DFT results

HfO8Ti2V (Cm, monoclinic), neutral Ti vacancy (6-fold site), supercell size: 36 atoms by HISS → theoretical largest spacing between adjacent energy levels near the Fermi level 3.736 eV, theoretical E_gap (HOMO-LUMO) 3.736 eV, cell spin magnetic moment 1 μ_B, largest atomic spin magnetic moment 0.822 μ_B
Mg2SeTe (R3m, rhombohedral), Bi incorporated on the Se sublattice, sublattice concentration 1/16 by GW (G₀W₀@r2SCAN) (remark: doubtful) → theoretical largest spacing between adjacent energy levels near the Fermi level 1.640 eV
AsMg2P3Sn2 (C2, monoclinic) by HSE06 hybrid DFT → theoretical largest spacing between adjacent energy levels near the Fermi level 1.989 eV, theoretical E_gap (HOMO-LUMO) 1.989 eV
SrTe2 (Pnma, orthorhombic), neutral Te vacancy (7-fold site), supercell size: 24 atoms by HSE06 hybrid DFT (remark: doubtful: the cells may differ in a second way, such as a distortion that only some of them made, so their differences needn't come from the stated change) → theoretical largest spacing between adjacent energy levels near the Fermi level 1.265 eV, theoretical E_gap (HOMO-LUMO) 1.265 eV
zinc-blende AsGa (F-43m, cubic), Cu incorporated on the Ga sublattice, sublattice concentration 1/16 by HSE06 hybrid DFT → theoretical largest spacing between adjacent energy levels near the Fermi level 1.121 eV, theoretical E_gap (HOMO-LUMO) 0.000 eV [experimental value: undoped AsGa (F-43m): band gap 1.42 eV (298 K, direct)]
Cd2STe3Zn2 (Pm, monoclinic) by HSE06 hybrid DFT → theoretical largest spacing between adjacent energy levels near the Fermi level 1.608 eV, theoretical E_gap (HOMO-LUMO) 1.608 eV
Al3As2CuSe2 (P-4m2, tetragonal) by GGA-PBEsol → theoretical largest spacing between adjacent energy levels near the Fermi level 0.905 eV, theoretical E_gap (HOMO-LUMO) 0.905 eV
AuOScSe (P21, monoclinic), neutral Au vacancy (2-fold site), supercell size: 32 atoms by HSE06 hybrid DFT (remark: doubtful) → theoretical largest spacing between adjacent energy levels near the Fermi level 1.255 eV, cell spin magnetic moment 1 μ_B
As2Te (P-3m1, trigonal), Sb incorporated on the As sublattice (site 3 of 3), sublattice concentration 1/42 by r2SCAN50 (remark: doubtful) → theoretical largest spacing between adjacent energy levels near the Fermi level 1.289 eV, theoretical E_gap (HOMO-LUMO) 1.289 eV
CN4Si2 (Pc, monoclinic), Pd incorporated on the Si sublattice, sublattice concentration 1/8 by HSE06 hybrid DFT → theoretical largest spacing between adjacent energy levels near the Fermi level 2.574 eV, theoretical E_gap (HOMO-LUMO) 1.314 eV
2H-S2Sn (P-3m1, trigonal) by DD-RSH-CAM → theoretical largest spacing between adjacent energy levels near the Fermi level 2.645 eV, theoretical E_gap (HOMO-LUMO) 2.645 eV [experimental value: band gap 2.48 eV (2H polytype, hexagonal layered, single crystal, 0 K, FTIR optical absorption)]
AlBr4 (P-1, triclinic), Cl incorporated on the Br sublattice (site 2 of 4), 2.5% Cl-doped by HSE06+D3(BJ) → theoretical largest spacing between adjacent energy levels near the Fermi level 3.491 eV, theoretical E_gap (HOMO-LUMO) 3.491 eV
Ag2Ga2SeTe3 (C2, monoclinic), P incorporated on the Te sublattice (site 2 of 2), sublattice concentration 1/12 by HSE06 hybrid DFT → theoretical largest spacing between adjacent energy levels near the Fermi level 1.167 eV, theoretical E_gap (HOMO-LUMO) 0.000 eV
Mg4O8SiSn (P3m1, trigonal), neutral O vacancy (site 4 of 4), supercell size: 42 atoms by evGW@r2SCAN → theoretical largest spacing between adjacent energy levels near the Fermi level 5.413 eV, theoretical E_gap (HOMO-LUMO) 5.413 eV
scheelite O4ScV, Pb incorporated on the vanadium sublattice, 25% Pb-doped by SCAN0 → theoretical largest spacing between adjacent energy levels near the Fermi level 3.145 eV, theoretical E_gap (HOMO-LUMO) 0.627 eV, cell spin magnetic moment 1 μ_B, largest atomic spin magnetic moment 0.299 μ_B [experimental value: undoped O4ScV (I41/amd): optical gap 3.49 eV (77 K, lowest band of the luminescence excitation spectrum)]
NaAgF2 (P63/mmc) by GW (G₀W₀@HSE06) → theoretical largest spacing between adjacent energy levels near the Fermi level 5.018 eV, theoretical E_gap (HOMO-LUMO) 5.018 eV